| Compound | Space group | Case | observed | Functional | Remark | Result |
|---|---|---|---|---|---|---|
| Sn | I4/mmm | - | Sn (I41/amd): volume = 27.06 Å³/atom (298 K, diffraction) | PBEsol | - | atomic volume 37 Å³/atom |
| Na3ScF6 | Fm-3m | on the lattice of Na3AlF6 | - | HSEsol | - | theoretical direct band gap 8.378 eV |
| GeSe2 | - | 2D sheet | - | PBEsol | - | work function Φ 5.6 eV |
| Al4Zr2C5 | R-3m | +1.5% biaxial strain in the (0001) plane | - | LDA | - | density of states within about 0.4 eV of the Fermi energy 0.168 states/eV per atom; strain energy E_s 7.628 meV per atom; mean in-plane normal stress in the tension-positive convention 6.921 GPa |
| Cu2H2OS | Pm | +1.6% biaxial strain in the (001) plane | - | PBE | - | longest Cu–X distance (X = first-shell neighbor) 2.364 Å; (001) out-of-plane strain -2.575 % |
| Pb2Si4CGe5 | P3m1 | - | - | rVV10 | - | density of states within about 0.4 eV of the Fermi energy 0.357 states/eV per atom |
| 3R-WS2 | - | - | volume = 17.74 Å³/atom (diffraction) | PET-OMAD-S+D3(BJ) (machine-learned potential) | - | atomic volume 16 Å³/atom |
| Au5Pd3Sn8 | P-3m1 | +1.5% biaxial strain in the (0001) plane | - | r²SCAN | - | (0001) out-of-plane strain -1.426 % |
| ordered Cd0.25Mg0.75S0.75Te0.25 | P3m1 | +2% biaxial strain in the (0001) plane | - | GLLB-SC | - | harmonic average of the effective mass of holes over crystal directions 0.558 m0 |
| AgCdVO4 | Pnma | -2.4% uniaxial strain along [001] | AgCdVO4 (Pnma): a = 9.786, b = 6.994, c = 5.439 Å (diffraction, on the paper's own axes) | PBE | - | unit-cell parameter a 10.12 Å; unit-cell parameter b 7.118 Å; c 5.391 Å; density ρ 5.736 g/cm^3; average distance from each atom to its closest neighbor 1.895 Å; d_min(O–first shell) 1.707 Å |
| InGaCdO4 | R3m | on the lattice of InGaZnO4 | - | PBE | without LO-TO splitting | highest phonon wavenumber at q = 0 (without LO–TO splitting) 679 cm-1 |
| Cs2Al2SO3 | R-3m | - | - | GLLB-SC | - | CBM effective mass 0.39 m0 |
| orthorhombic tridymite (SiO2) | C2221 | - | SiO2 (α quartz, P3121): formation enthalpy = -910 kJ/mol (298 K) | RPBE | doubtful: it includes the strain energy of another functional's geometry | E_form -2.7 eV per atom |
| AgAl | R-3m | +0.8% uniaxial strain along [0001] | - | EAM (force field) | doubtful: it relaxed to a cell whose proportions differ from the given one's by over 8% | atomic volume 17 Å³/atom |
| NaYSe2 | R-3m | - | - | PBEsol | - | E_form -1.7 eV per atom |
| ordered CuIn0.5Ga0.5Se2 | I-42m | +0.75% uniaxial strain along [001] | - | PBE | - | unit-cell parameter a 5.771 Å; c 11.59 Å; density ρ 5.402 g/cm^3; average distance from each atom to its closest neighbor 2.473 Å; d_min(In–first shell) 2.652 Å; longest In–X distance (X = first-shell neighbor) 2.652 Å |